Compound & Space group & System & Method & Remark & Result & experiment \\
\hline
Au4FBr3 & Cmm2 & - & TPSSh & - & theoretical max. energy gap near EF 1.875 eV; theoretical electronic gap between occupied and empty levels 1.875 eV & - \\
Mg2BeCdS4 & R3m & neutral magnesium antisite on the beryllium site (site 1 of 2), 64 atoms/cell & HSE06 & - & theoretical max. energy gap near EF 3.197 eV; theoretical electronic gap between occupied and empty levels 3.197 eV & - \\
Ga2Al2NP3 & Pm & tin atom occupying an aluminum lattice site (site 1 of 4), on 1 of 8 sublattice sites & HSE06 & - & theoretical max. energy gap near EF 1.252 eV; theoretical electronic gap between occupied and empty levels 0.000 eV & - \\
InGa6Sb7 & P1 & boron atom occupying a gallium lattice site (site 1 of 3), on 1 of 12 sublattice sites & HISS+SOC & - & theoretical max. energy gap near EF 0.924 eV; theoretical electronic gap between occupied and empty levels 0.924 eV & - \\
MoInO4 & P2_1/c & - & r²SCANh & doubtful & theoretical max. energy gap near EF 1.696 eV & - \\
K2Cu3Se4O12 & P-1 & chlorine atom occupying an oxygen lattice site (site 5 of 6), on 1 of 24 sublattice sites & BEEF-vdW & - & theoretical max. energy gap near EF 1.671 eV; theoretical electronic gap between occupied and empty levels 0.000 eV & - \\
La2H2Cl3I & P3m1 & - & HSE06+D3(BJ) & - & theoretical max. energy gap near EF 4.533 eV; theoretical electronic gap between occupied and empty levels 4.533 eV & - \\
Li4CuCl5 & R3m & bromine atom occupying a chlorine lattice site (site 5 of 5), 20% Br doping & SCAN & - & theoretical max. energy gap near EF 2.053 eV; theoretical electronic gap between occupied and empty levels 2.053 eV & - \\
Rb2AgVSe4 & Fddd & tungsten atom occupying a vanadium lattice site, on 1 of 4 sublattice sites & HSEsol & doubtful & theoretical max. energy gap near EF 1.290 eV & - \\
Y2Si2O7 (YDS) & P2_1/m & titanium atom occupying an yttrium lattice site, on 1 of 8 sublattice sites & r²SCAN & doubtful & theoretical max. energy gap near EF 2.946 eV & - \\
Pb4SnSe4Te & Cm & neutral selenium antisite on the lead site (site 3 of 4), 30 atoms/cell & HSE06 & - & theoretical max. energy gap near EF 0.299 eV; theoretical electronic gap between occupied and empty levels 0.284 eV; M_tot per cell 2 μ_B; maximum site-projected spin moment 0.635 μ_B & undoped Pb4SnSe4Te (alloy, Fm-3m): band gap 0.14 eV (300 K, handbook value) \\
Na4RuH6 & R-3c & Ir substituting for Ru, 1 in 4 & HSE06 & - & theoretical max. energy gap near EF 2.912 eV; theoretical electronic gap between occupied and empty levels 0.000 eV & - \\
PbBAsO5 & P3_1 & neutral oxygen monovacancy (site 2 of 5), 24 atoms/cell & HSE06 & - & theoretical max. energy gap near EF 4.097 eV; theoretical electronic gap between occupied and empty levels 4.097 eV & - \\
Mg4Zn3O7 & R3 & silver atom occupying a zinc lattice site, on 1 of 6 sublattice sites & DD-PBE0 & doubtful & theoretical max. energy gap near EF 2.367 eV & - \\
Cu2InBS4 & I-4 & - & PBE0 & - & theoretical max. energy gap near EF 3.204 eV; theoretical electronic gap between occupied and empty levels 3.204 eV & - \\
Cd2Hg2SeTe3 & Pm & - & HSE06 & - & theoretical max. energy gap near EF 0.339 eV; theoretical electronic gap between occupied and empty levels 0.339 eV & - \\
Cd3HgZn4S8 & Pm & - & HISS & - & theoretical max. energy gap near EF 2.502 eV; theoretical electronic gap between occupied and empty levels 2.502 eV & - \\
SnGe5SeTe5 & P1 & - & HSE06 & - & theoretical max. energy gap near EF 0.706 eV; theoretical electronic gap between occupied and empty levels 0.706 eV & - \\
In4AlAs5 & I-4 & Ga substituting for In, 1 in 16 & HSE06 & - & theoretical max. energy gap near EF 0.945 eV; theoretical electronic gap between occupied and empty levels 0.945 eV & - \\
rutile titania & P4_2/mnm & zinc atom occupying a titanium lattice site, on 1 of 8 sublattice sites & HSE06 & - & theoretical max. energy gap near EF 3.380 eV; theoretical electronic gap between occupied and empty levels 0.000 eV & undoped TiO2 (rutile, P42/mnm): band gap 3.0 eV (direct) \\
B5P2AsSb2 & R3m & tin atom occupying an antimony lattice site (site 2 of 2), on 1 of 6 sublattice sites & mBEEF & doubtful & theoretical max. energy gap near EF 0.396 eV & - \\
Cs2ZrCl6 & Fm-3m & neutral Zr vacancy, 36-atom cell & DD-PBE0 & - & theoretical max. energy gap near EF 4.141 eV; theoretical electronic gap between occupied and empty levels 4.141 eV; M_tot per cell 2 μ_B; maximum site-projected spin moment 0.396 μ_B & Cs2ZrCl6 (Fm-3m): optical gap 4.77 eV (nanostructure, UV-visible absorption onset) \\
trirutile Ta2VO6 & - & - & r²SCAN+rVV10 & not the ground state & theoretical max. energy gap near EF 0.301 eV; theoretical electronic gap between occupied and empty levels 0.301 eV & - \\
LiCuAl2Se4 & I-42m & gallium atom occupying an aluminum lattice site, on 1 of 8 sublattice sites & HSE06 & - & theoretical max. energy gap near EF 2.336 eV; theoretical electronic gap between occupied and empty levels 2.336 eV & - \\
KNaMg2P2 & P4mm & tellurium atom occupying a phosphorus lattice site (site 2 of 2), on 1 of 8 sublattice sites & LDA & doubtful: the cells may be in different spin or electronic states, so their differences needn't come from the stated change & theoretical max. energy gap near EF 1.415 eV & - \\
β-strontium orthosilicate & P2_1/c & gallium atom occupying a silicon lattice site, on 1 of 4 sublattice sites & HSE06 & - & theoretical max. energy gap near EF 3.572 eV; theoretical electronic gap between occupied and empty levels 2.193 eV; M_tot per cell 1 μ_B; maximum site-projected spin moment 0.550 μ_B & - \\
In2Al2P3As & P3m1 & tin atom occupying an aluminum lattice site (next to 1 As and 3 P), on 1 of 8 sublattice sites & r²SCAN & doubtful: the moment doesn't fit the electron count, so bands are partly filled on this k-mesh & theoretical max. energy gap near EF 0.516 eV; theoretical electronic gap between occupied and empty levels 0.000 eV & - \\
MgAc2O4 & I4/mmm & - & HSE06 & - & theoretical max. energy gap near EF 3.863 eV; theoretical electronic gap between occupied and empty levels 3.863 eV & - \\
Cs2PtSSe & Imm2 & neutral sulfur antisite on the selenium site, 35 atoms/cell & DSH & - & theoretical max. energy gap near EF 3.061 eV; theoretical electronic gap between occupied and empty levels 3.061 eV & - \\
GeSi5 & Amm2 & Ga substituting for Ge, 1 in 12 & LDA & - & theoretical max. energy gap near EF 0.272 eV; theoretical electronic gap between occupied and empty levels 0.000 eV & - \\
CsHg2InSe4 & I222 & aluminum atom occupying a mercury lattice site, on 1 of 8 sublattice sites & r²SCAN & - & theoretical max. energy gap near EF 1.529 eV; theoretical electronic gap between occupied and empty levels 0.000 eV & - \\
Tl3ClBr2 & C2/m & iodine atom occupying a chlorine lattice site, on 1 of 5 sublattice sites & HISS & - & theoretical max. energy gap near EF 3.099 eV; theoretical electronic gap between occupied and empty levels 3.099 eV & - \\